GaIn$_{3}$N$_{4}$ (No. 156), O$_\text{N}$ (site 2 of 4), 1 in every 16 substituted by r²SCAN => a 3.465 Å, lattice parameter c 11.31 Å, mean dopant-site bond length (CN = 4) 2.204 Å, change in average atomic volume 0.744 %
NbMoSe2Te2 (P-6m2), Sb substituting for Nb, 1 in 4 by r2SCAN+rVV10 => a 3.568 Å, lattice parameter c 13.45 Å, mean dopant-site bond length (CN = 6) 2.778 Å, change in average atomic volume 3.544 %
TiAl3 (I4/mmm), Pt substituting for Al (site 4 of 5), 4.17% Pt by r²SCAN => a 3.866 Å, lattice parameter c 33.37 Å, mean dopant-site bond length (CN = 12) 2.769 Å, change in average atomic volume -0.066 %
Pt$_{7}$ScCa$_{2}$P$_{3}$ (No. 119) by r²SCAN => a 4.039 Å, lattice parameter c 27.15 Å
TaO2F (Imma), Nb substituting for Ta, 1 in 8 by r²SCAN => a 5.619 Å, lattice constant b 7.663 Å, lattice parameter c 5.639 Å, mean dopant-site bond length (CN = 6) 1.983 Å, change in average atomic volume 0.070 %
Au$_{5}$Cr (No. 65), Fe$_\text{Cr}$, 1 in every 4 substituted by r²SCAN => a 4.151 Å, lattice constant b 12.29 Å, lattice parameter c 4.028 Å, mean dopant-site bond length (CN = 12) 2.862 Å, change in average atomic volume -0.464 %
GaFeMo (No. 189), vanadium-on-molybdenum substitution, 1 in every 9 substituted by r²SCAN => a 6.980 Å, lattice parameter c 2.769 Å, mean dopant-site bond length (CN = 13) 2.677 Å, change in average atomic volume -0.619 %
NiGdSb (No. 216) by PBEsol => a 6.309 Å [lab value: a = 6.324 Å (powder)]
ScAl2N3 (I-4m2) by r²SCAN => a 3.201 Å, lattice parameter c 13.69 Å
Ti$_{3}$AsSe$_{3}$ (No. 176) by r²SCAN => a 9.925 Å, lattice parameter c 3.579 Å, theoretical density 4.953 g/cm3, average nearest-neighbor distance 2.565 Å, closest atom–atom distance 2.562 Å
quadruple perovskite Cu$_{3}$Ru$_{4}$LaO$_{12}$, N$_\text{O}$, 1 in every 24 substituted by r²SCAN => a 7.451 Å, mean dopant-site bond length (CN = 3) 1.869 Å, change in average atomic volume 0.012 %
CuAuMgO$_{4}$ (No. 74) by r²SCAN => a 5.452 Å, lattice constant b 5.789 Å, lattice parameter c 11.82 Å